Calculated properties

## MgMo₂Se₄ in Fd-3m
r²SCAN results
remark: not the ground state
atomic volume: 23.9 Å³/atom

## Ca₂LaO₆Ta in R-3, at a pressure of 5 GPa
GGA-PBEsol results
atomic volume: 13.7 Å³/atom

## Si2GeSn in Fmm2, at 1 GPa
GFN1-xTB (tight binding) results
atomic volume: 25.6 Å³/atom

## LiMg₃Sc₈ in Cm
r2SCAN+D3(BJ) results
atomic volume: 23.1 Å³/atom

## NaSe₂Tl in P-6m2
MACE-MPA-0 (machine-learned potential) results
atomic volume: 30.8 Å³/atom

## AlZn in I4₁/amd
SG4 results
atomic volume: 15.4 Å³/atom

## Si2Te3 in P-31m
BEEF-vdW results
atomic volume: 29.7 Å³/atom

## As₇BGa₅In in R3m
r2SCAN+rVV10 results
atomic volume: 22.0 Å³/atom

## BGaNP in P3m1, (10-10)-plane biaxial strain: -3%
rev-vdW-DF2 results
atomic volume: 11.3 Å³/atom

## layered perovskite K₂O₇SrTa₂, at a pressure of 3 GPa
GGA-PBEsol results
atomic volume: 13.9 Å³/atom
observed: K2O7SrTa2 (I4/mmm) at ambient pressure: volume 14.42 Å³/atom (diffraction)

## η-AuSn₄ in Ccce, ε_[001] = -0.8%, uniaxial
PET-OMat-S (machine-learned potential) results
atomic volume: 26.4 Å³/atom
observed: unstrained AuSn4 (Aea2): volume 24.84 Å³/atom (diffraction)

## AuBi₂Ga in R3m
HSE results
atomic volume: 32.2 Å³/atom

## Ca₂P₂Sr in P-3m1
GGA-PBEsol results
atomic volume: 27.7 Å³/atom

## Ba2SrInC in P4/mmm
MACE-MPA-0 (machine-learned potential) results
atomic volume: 35.1 Å³/atom

## HgZn3S3Te in R3m, +1.6% uniaxial strain along [1-100]
PET-MAD-S 1.6+D3(BJ) (machine-learned potential) results
atomic volume: 22.7 Å³/atom

## Mg₂N₃P in Cmc2₁, (100)-plane biaxial strain: +2%
PET-OMat-S (machine-learned potential) results
atomic volume: 11.4 Å³/atom
observed: unstrained Mg2N3P (Cmc21): volume 10.87 Å³/atom (diffraction)

## C₄VW₃ in Amm2
GGA-PBEsol results
atomic volume: 10.0 Å³/atom

## HgSeSnTe in P3m1
GGA-PBEsol results
atomic volume: 32.7 Å³/atom

## V2Mn in I4/mmm, -1.5% biaxial strain in the (110) plane
r²SCAN results
atomic volume: 11.9 Å³/atom

## B1 AlN, at a pressure of 15 GPa
GGA-PBEsol results
atomic volume: 7.9 Å³/atom
observed: AlN (P63mc) at ambient pressure: volume 10.43 Å³/atom (diffraction)

## Mg₆O₈Ti in Fm-3m
GGA-PBEsol results
atomic volume: 10.0 Å³/atom

## CoRuAg in I4mm
GGA-PBEsol results
atomic volume: 13.4 Å³/atom

## Ba₂Cl₆Sr in P-62m
PET-OMat-S (machine-learned potential) results
atomic volume: 28.7 Å³/atom

## N₄Ru₂TaZr in P2/m
r²SCAN results
atomic volume: 10.4 Å³/atom